First-principles data

Task: estimate the PBE0 result for TaNbO5 (Pmc21).
Answer: computed band gap 5.0 eV

Q: What does HSE06@PBE give for SiGe (R-3m)?
A: The computed band gap is 1.0 eV.
As measured, Si0.5Ge0.5 (alloy, amorphous) has an optical gap of 1.43 eV (film, hydrogenated a-Si,Ge:H, about 50 at.% Ge, magnetron sputtered, Tauc plot).

Task: estimate the GW (G₀W₀@PBE) result for AlB3N4 (P-43m).
Answer: computed band gap 5.1 eV

Q: What does GW (G₀W₀@PBE) give for Sn2Ge2Se3Te (Pm)?
A: The computed band gap is 0.7 eV.

Q: What does DFT (PBEsol) give for a film, in (001) orientation, of Cr (ca. 10 Å thick) (remark: doubtful)?
A: The computed band gap is 0.0 eV.

Task: estimate the DFT (PBEsol) result for Hf3C2N(010) (Immm) (d_slab = 6.8 Å).
Answer: computed band gap 0.0 eV

Q: What does DFT (r2SCAN) give for Li2ZrN2(10-11) (P-3m1) (d_slab = 5.0 Å)?
A: The computed band gap is 1.8 eV.

Q: What does DFT (PBEsol) give for CdZn4Se5(100) (I-4m2) (d_slab = 8.1 Å)?
A: The computed band gap is 1.7 eV.
Measurements on Cd0.2Zn0.8Se (alloy, zincblende, F-43m) find a band gap of 2.37 eV (film, 300 K, spectroscopic ellipsometry).